Computed values

compound, symmetry, system, functional, result, lab value
Zr₃O, R3̄c, +1% biaxial strain in the (11-20) plane, vdW-DF2, mean atomic volume 19.3 Å³/atom, unstrained Zr3O (R-3c): volume = 17.83 Å³/atom (diffraction)
nitrosyl bromide, Pnma, -, rVV10, ρ 3.054 g cm⁻³; average nearest-neighbor distance 1.631 angstrom; a 5.353 angstrom; unit cell dimension c 12.05 angstrom, -
ScY₃O₆, R3̄, +0.75% biaxial strain in the (10-10) plane, r2SCAN, mh* (harmonic average over directions) 1.658 m_e; strain energy Es 1.173 meV per atom; average in-plane stress (tensile positive) 1.984 GPa, -
anatase-type stannic oxide, I4₁/amd, -, HSE06, calculated direct band gap 3.807 eV, "SnO2 (rutile, P42/mnm): band gap = 3.7 eV"